First-principles data

At the r2SCAN level, O2Si (C2/m) shows a maximum phonon frequency ω_max at the Gamma point (no NAC) of 1231 cm-1, a strength of the most intense infrared absorption line from 770 to 1250 cm⁻¹, normalised to the whole-spectrum total of 22 %, an IR intensity of the strongest mode between 770 and 1250 cm⁻¹ of 505 km/mol per formula unit, a volume-normalised total infrared band strength in the range 770–1250 cm⁻¹ of 30.13 km/mol per Å³ and a frequency of the most intense IR-active phonon from 770 to 1250 cm⁻¹ of 1074 cm-1. Experiment gives O2Si (P42/mnm) a highest zone-centre phonon of 966.2 cm⁻¹ (Raman).
At the r2SCAN+rVV10 level, BaPr3Cu4 (Pmmm) shows a maximum phonon frequency ω_max at the Gamma point (no NAC) of 203 cm-1, a lowest optical phonon frequency of 28 cm-1 and a frequency ω for in-phase motion of barium and its periodic copies of 41 cm-1.